Calculated properties

- monoclinic LuAlO$_{3}$ (space group C2/m): PBE a 11.32 angstrom, length of lattice vector b 3.142 angstrom, unit-cell parameter c 6.816 angstrom, ρ$_{calc}$ 7.088 g cm⁻³, mean NN distance 1.966 angstrom, cell angle beta (conventional cell) 104.9 deg [experiment: LuAlO3 (perovskite, Pnma): density 8.34 g/cm³ (single crystal)]
- trigonal CdZn$_{5}$S$_{5}$Se (space group P3m1): Stillinger-Weber (force field) cell volume per atom 21 Å3/atom
- rhombohedral Li$_{2}$TaNbO$_{6}$ (space group R-3): MACE-MPA-0 (machine-learned potential) bulk modulus 141 GPa
- rhombohedral Al$_{4}$PAs$_{3}$ (space group R3m): LDA cell volume per atom 22 Å3/atom
- zinc blende BeSe (space group F-43m), ε_[111] = -3.6%, uniaxial: PBEsol cell volume per atom 16 Å3/atom
- B2 CoAl (space group Pm-3m): revPBE (remark: without LO-TO splitting) highest Γ-point phonon frequency 332 cm^-1
- orthorhombic HfO$_{2}$ (space group Pca2$_{1}$): PBEsol0 computed smallest valence-to-conduction band gap at the same k-point 6.982 eV [experiment: HfO2 (monoclinic, P21/c): smallest direct gap 5.61 eV (powder, 300 K, diffuse reflectance)]
- Fe3PdN (space group Pm-3m): LAK magnetic moment 1.8 μB per atom
- monoclinic Rb$_{2}$GeS$_{3}$ (space group C2/m), (001) plane strained biaxially by +1.5%: PBEsol a 13.64 angstrom, length of lattice vector b 6.934 angstrom, unit-cell parameter c 9.631 angstrom, ρ$_{calc}$ 3.066 g cm⁻³, mean NN distance 2.574 angstrom, shortest Ge–neighbor distance in the first coordination shell 2.172 angstrom
- monoclinic Ni$_{4}$GeSi$_{3}$ (space group P2$_{1}$), (001) plane strained biaxially by -1.5%: SCAN density of states within about 0.4 eV of the Fermi energy 0.259 states/eV per atom
- monoclinic HfTa$_{3}$Si$_{4}$ (space group Pm): LDA heat of formation -0.6 eV atom⁻¹
- RbTaO3 (space group Amm2): GW (G0W0@PBE) computed band gap E$_{g}$ 3.6 eV